First-principles data

## Ti2VO6 (titanium vanadium oxide) [P42/mnm], double counting: following, bands: r2scan, kelvin: 600, wavelength: 633
r2SCAN+DMFT at 600 K with no U on the anions, paramagnetic, at long wavelengths results
long-wavelength index of refraction from dynamical mean-field theory: 2.93

## SrSnSe2 (strontium tin selenide) [R-3m]
r²SCAN results
ε(0): 68.6

## BaCdZnSb2 (barium cadmium zinc antimonide) [Pnma], temperature: 600, bands: hse06, carriers: electrons, doping: 19
r2SCAN's bands fitted to HSE06's (with spin-orbit coupling) results
HSE06+SOC band gap of the bands used: 0.33 eV

## RhSiSe [Pbca]
HSE06 results
theoretical Eg: 1.20 eV

## LiNi7O8 (lithium nickel oxide) [P-1]
r²SCAN results
rigidity modulus: 98 GPa
Young's modulus: 252 GPa

## Cs6SCl [C2/m]
phonons alone in r2SCAN, at 300 K results
remark: relaxed again to a b axis 7% longer than its try's
conduction-electron mean free path at 300 K calculated with r2SCAN plus any correction for spin-orbit interaction: 17.4 nm
resistivity due to phonon scattering at 300 K, calculated with the r2SCAN functional and any correction for spin-orbit interaction: 34.37 micro-ohm cm

## bixbyite In2O3 [Ia-3]
r²SCAN results
remark: without LO-TO splitting
maximum zone-center phonon frequency (no LO-TO splitting): 620 1/cm
experiment: highest zone-centre phonon 628 cm⁻¹ (cubic bixbyite, powder, 300 K, Raman scattering)

## ordered Cd0.25Zn0.75Sb2O4 [P222]
r²SCAN results
K0: 34 GPa